DFT results

| formula | symmetry | system | observed | theory | remark | result |
|---|---|---|---|---|---|---|
| ordered Mg$_{0.5}$Hg$_{0.5}$S | R3m | (0001) plane strained biaxially by +3%, remaining dimensions unchanged | - | DFT-LDA | - | strain energy 17.55 meV per atom; average in-plane stress (σ$_{xx}$ + σ$_{yy}$)/2 (tensile > 0) 3.986 GPa |
| scheelite-type potassium pertechnetate | - | pressurized to 3 GPa | KTcO4 (I41/a) at ambient pressure: volume = 16.99 Å³/atom (diffraction) | MACE-MPA-0 (machine-learned potential) | - | average volume per atom 16.6 A^3/atom |
| PtSe$_{2}$Te$_{2}$Ti | P-3m1 | - | - | GGA-PBEsol | - | net spin moment 0.00 μB per atom |
| ordered Ta$_{0.5}$Nb$_{0.5}$MnRu$_{2}$ | R-3m | -2% (0001) biaxial strain | - | MACE-MPA-0 (machine-learned potential) | - | average volume per atom 14.6 A^3/atom |
| Ba$_{2}$O$_{6}$SnZr | P4/mmm | - | - | vdW-DF | - | effective mass of electrons 0.39 m_0 |
| Pb2ZrSnO6 | Pmm2 | - | - | GGA-PBE | - | a-axis length 4.149 Å; cell parameter along the b axis 8.247 Å; lattice parameter c 4.240 Å; mass per unit volume 8.246 g cm⁻³; nearest-neighbor distance averaged over all atoms 2.141 Å; shortest Zr–neighbor distance in the first coordination shell 1.976 Å |
| CuAu-type InMg | - | - | volume = 23.03 Å³/atom (diffraction) | revTPSS | - | average volume per atom 22.4 A^3/atom |
| CrTe2 | Pa-3 | spins ferromagnetic | - | revPBE | - | density of states within about 0.4 eV of the Fermi energy 0.531 states/eV per atom; spin polarization near the Fermi level -7.00 %; maximum local spin moment 2.449 μB |
| In2AlP3 | I-4m2 | - | - | GFN1-xTB (tight binding) | - | shear modulus (VRH average) 27.84 GPa; Hill-averaged Young's modulus 73.76 GPa; elastic stiffness coefficient c$_{11}$ 114.6 GPa; elastic stiffness coefficient c$_{12}$ 41.05 GPa; elastic stiffness coefficient c$_{13}$ 58.02 GPa; elastic stiffness coefficient c$_{33}$ 88.55 GPa |
| ordered Sn$_{0.5}$Si$_{0.5}$C | P-4m2 | +2.4% (001) biaxial strain | - | GGA-PBE | - | relative change in the (001) interplanar spacing -1.954 % |
| AlNi | R-3m | - | AlNi (Pm-3m): volume = 11.96 Å³/atom (diffraction) | GGA-PBEsol | - | average volume per atom 12.2 A^3/atom |
| Al$_{2}$As$_{3}$Ga | I-4m2 | +2% strain along the [001] axis, no transverse cell relaxation | - | PET-MAD-S 1.6 (machine-learned potential) | - | strain energy 2.949 meV per atom; uniaxial normal stress (compression negative) 2.045 GPa |
| AlBe$_{3}$Bi$_{2}$P | P-6m2 | pressurized to 8 GPa | - | r²SCAN | - | average volume per atom 18.1 A^3/atom |
| ordered Sn$_{0.5}$Si$_{2.5}$C | Cm | +1.5% (001) biaxial strain | - | GGA-PBE | - | average volume per atom 17.0 A^3/atom |
| platinum disulfide | P-3m1 | - | volume = 18.26 Å³/atom (diffraction) | r2SCAN+rVV10 | doubtful: it relaxed to a cell whose proportions differ from the given one's by over 8% | average volume per atom 18.7 A^3/atom |
| B$_{2}$CoFe | P2$_{1}$/m | uniaxial [010] strain of -1.5% | - | GGA-PBE | - | largest B–ligand distance in the first coordination shell 1.802 Å; average strain perpendicular to the loading direction 0.561 % |
| ordered W$_{0.75}$Mo$_{0.25}$S$_{2}$ | Pmm2 | (010) plane strained biaxially by +1.6%, remaining dimensions unchanged | - | PBE+D3(BJ) | - | hole effective mass m$_{h}$* harmonically averaged over directions 0.618 m_0; strain energy 8.081 meV per atom; average in-plane stress (σ$_{xx}$ + σ$_{yy}$)/2 (tensile > 0) 4.506 GPa |
| CaIn$_{2}$Si$_{2}$ | P4mm | - | - | GGA-PBEsol | - | density of states within about 0.2 eV of the Fermi energy 0.170 states/eV per atom; elastic stiffness coefficient c$_{11}$ 78.71 GPa; elastic stiffness coefficient c$_{12}$ 38.05 GPa; elastic stiffness coefficient c$_{13}$ 20.71 GPa; elastic stiffness coefficient c$_{33}$ 63.20 GPa; elastic stiffness coefficient c$_{44}$ -9.67 GPa |
| ordered Sn$_{0.5}$Ge$_{0.5}$O$_{2}$ | Cmmm | - | - | RPBE | - | calculated bandgap 0.70 eV |
| hexagonal-diamond germanium | - | +0.75% (0001) biaxial strain | - | GFN1-xTB (tight binding) | - | min. optical phonon freq. at Γ (imag. as negative) 49.69 1/cm |
| germanium selenide | - | sheet, at the lattice parameters of GeS | - | revPBE | - | electron affinity 3.53 eV |
| tin diselenide | - | sheet | - | GGA-PBEsol | - | valence band maximum below the vacuum level 6.09 eV |
| Co$_{3}$GeNb$_{2}$ | P6$_{3}$/mmc | - | - | GGA-PBE | - | average volume per atom 13.3 A^3/atom |
| graphite (carbon) | P6$_{3}$/mmc | +1% (0001) biaxial strain | unstrained C (P63/mmc): volume = 8.82 Å³/atom (diffraction) | DFT-LDA | - | average volume per atom 8.7 A^3/atom |